DFT results

Q: What does PBEsol give for LaPdSn (P63/mmc)?
A: The cell volume per atom is 23.9 Å³/atom.

Q: What does r2SCAN give for ordered HgS0.5Se0.5 (No. 115)?
A: The cell volume per atom is 27.8 Å³/atom.

Q: What does HSE12s give for the Ta-W-Co compound TaWCo4 (No. 65) (in the unit cell of TaWMo4)?
A: The calculated band gap is 0.00 eV.

Task: estimate the HSE06 result for TiCu3S4 (I-42m).
Answer: calculated band gap 0.00 eV

Task: estimate the PET-OMat-S (machine-learned potential) result for Ti2TaMo3 (P4mm).
Answer: C44 5.54 GPa and polycrystalline Poisson's ratio ν (Hill average) 0.435

Q: What does PBEsol give for Ca2Zn3STe4 (No. 160)?
A: The hole effective mass (harmonic mean over directions) is 0.319 m_0, the C11 is 60.97 GPa, the C12 is 31.37 GPa, the C13 is 27.33 GPa and the C33 is 79.13 GPa.

Task: estimate the r2SCAN result for NiGaO3 (P63/mmc) (+1% biaxial strain in the (11-20) plane) (remark: without LO-TO splitting).
Answer: highest phonon wavenumber at q = 0 (without LO–TO splitting) 763 cm⁻¹

Q: What does HSE06+BSE give for kesterite-type Li2CuPS4?
A: The binding energy E_b of the lowest-energy direct exciton is 0.478 eV and the refractive index at 589 nm including excitonic effects is 2.490.

Q: What does vdW-DF-cx give for Pd2CuZn5 (I4/mmm)?
A: The calculated band gap is 0.00 eV.

Q: What does r2SCAN+SOC give for tantalum titanium nitride (Ta2TiN3) (No. 194)?
A: The electronic density of states near the Fermi level (within about 0.4 eV) is 0.434 states/eV per atom.

Task: estimate the PBEsol result for CdMg4S2Se3 (No. 160).
Answer: cell volume per atom 25.1 Å³/atom

Task: estimate the PBEsol result for YPbO2Cl (No. 107).
Answer: bulk modulus B_0 39 GPa

Q: What does PET-OMat-S (machine-learned potential) give for the Mg-Zr-Cu compound MgZrCu4 (No. 216)?
A: The Hill shear modulus is 48.74 GPa, the Young's modulus E in the Hill approximation is 127.0 GPa, the C11 is 154.8 GPa, the C12 is 83.30 GPa, the C44 is 59.98 GPa and the polycrystalline Poisson's ratio ν (Hill average) is 0.302.

Q: What does r2SCAN give for CuAgZnSiSe4 (No. 82)?
A: The cell volume per atom is 22.6 Å³/atom.

Q: What does PET-OMat-S+D3(BJ) (machine-learned potential) give for RbMg4P2As (P4/mmm) (+2.4% uniaxial strain along [100]) (remark: without LO-TO splitting)?
A: The highest phonon wavenumber at q = 0 (without LO–TO splitting) is 361 cm⁻¹.

Task: estimate the HISS result for Cd2BiSbO6 (No. 148).
Answer: Debye temperature derived from elastic moduli 422.9 K

Task: estimate the MS-PBEl result for Ti2AgAl3 (P3m1).
Answer: electronic density of states near the Fermi level (within about 0.2 eV) 0.637 states/eV per atom

Task: estimate the LDA result for Ag6S2Se (No. 139).
Answer: cell volume per atom 18.8 Å³/atom

In the lab, SrMnGe (P4/nmm) shows a volume of 24.24 Å³/atom (diffraction).
Q: What does PBEsol give for strontium manganese germanide (SrMnGe) (No. 129)?
A: The cell volume per atom is 23.7 Å³/atom.

Task: estimate the HSE06 result for the Ag-Sn-Bi compound Ag4SnBi (No. 216).
Answer: calculated band gap 0.00 eV

In experiments on unstrained BiNbO4 (phase not stated), the band gap is 2.6 eV.
Task: estimate the HSE06 result for BiNbO4 (C2/c) (+2% biaxial strain in the (001) plane).
Answer: calculated band gap 3.96 eV

Q: What does PET-OMAD-S (machine-learned potential) give for Ga3Al2AsN2P2 (No. 8)?
A: The formation enthalpy is -0.46 eV/atom.

Q: What does r2SCAN give for Zr2SnGeO8 (Cmmm)?
A: The calculated band gap is 2.37 eV.

Q: What does PBEsol give for calcium cadmium oxide (Ca2CdO3) (No. 164)?
A: The cell volume per atom is 13.4 Å³/atom.

Task: estimate the r2SCAN result for manganese palladium platinum oxide (MnPd2PtO6) (No. 65).
Answer: average distance from Pd to its 4 nearest neighbors 2.027 Å

Experimentally, Pb2SiO4 (phase not stated) has a formation enthalpy of -1363.1 kJ/mol (298 K).
Task: estimate the PBEsol result for Pb2SiO4 (I4/mmm).
Answer: formation enthalpy -1.72 eV/atom

Task: estimate the PBEsol result for BaBi2ZrO6 (R-3).
Answer: static dielectric constant κ 48.5

In experiments on MgGeN2 (Pna21), the band gap is 4.28 eV (film, optical transmittance).
Q: What does HSE06 give for MgGeN2 (No. 166)?
A: The calculated minimum vertical band gap is 4.253 eV.

Q: What does WC give for YSeH (P63/mmc)?
A: The formation enthalpy is -1.60 eV/atom.

Task: estimate the HSE06 result for barium chromium nickel arsenide (BaCrNiAs2) (No. 119) (remark: doubtful).
Answer: magnetization M 0.40 μB/atom

Task: estimate the MS2 result for Rb2Sn2PSb (No. 156).
Answer: calculated band gap 0.29 eV

Task: estimate the HLE17 result for ordered Mg0.5Cd0.5Se (No. 115) (in the unit cell of MgCdS2).
Answer: calculated band gap 2.91 eV